{"compound": "Ni2TaAl", "space_group": "Fm-3m", "method": "PBEsol", "volume [Å³/atom]": 13.0}
{"compound": "strontium dinitrate", "space_group": "Pa-3, cubic", "method": "LAK", "volume [Å³/atom]": 12.9, "expt.": "volume 13.23 Å³/atom (diffraction)"}
{"compound": "beta-potassium tetrahydroborate", "method": "revTPSS", "volume [Å³/atom]": 12.3, "expt.": "volume 12.01 Å³/atom (diffraction)"}
{"compound": "Sr", "space_group": "Fm-3m", "method": "MS2", "volume [Å³/atom]": 54.2, "expt.": "volume 56.32 Å³/atom (diffraction)"}
{"compound": "CsCeCdSe3", "space_group": "Cmcm, orthorhombic", "method": "LDA", "volume [Å³/atom]": 30.5, "expt.": "volume 32.91 Å³/atom (153 K, diffraction)"}
{"compound": "chromium(III) sulphate", "space_group": "R-3, rhombohedral", "method": "LAK", "volume [Å³/atom]": 12.5, "expt.": "volume 12.30 Å³/atom (diffraction)"}
{"compound": "Heusler Ni2TiSn", "method": "B3LYP", "volume [Å³/atom]": 14.4, "expt.": "volume 14.11 Å³/atom (diffraction)"}
{"compound": "Ag5IO6", "space_group": "R-3c", "method": "rev-vdW-DF2", "volume [Å³/atom]": 13.8, "expt.": "volume 13.63 Å³/atom (diffraction)"}
{"compound": "Tl2Hg3Se4", "space_group": "C2/c, monoclinic", "method": "vdW-DF-cx", "volume [Å³/atom]": 27.2, "expt.": "volume 27.26 Å³/atom (293 K, diffraction)"}
{"compound": "calcium magnesium orthosilicate olivine", "method": "r²SCAN+rVV10", "volume [Å³/atom]": 12.0, "expt.": "volume 12.24 Å³/atom (diffraction)"}
{"compound": "RbBiGeS4", "space_group": "P21/c", "method": "B3LYP", "remark": "it relaxed far from the starting structure", "volume [Å³/atom]": 32.7, "expt.": "volume 27.41 Å³/atom (153 K, diffraction)"}
{"compound": "1T-HfTe2", "space_group": "P-3m1", "method": "revPBE+D3", "volume [Å³/atom]": 27.8}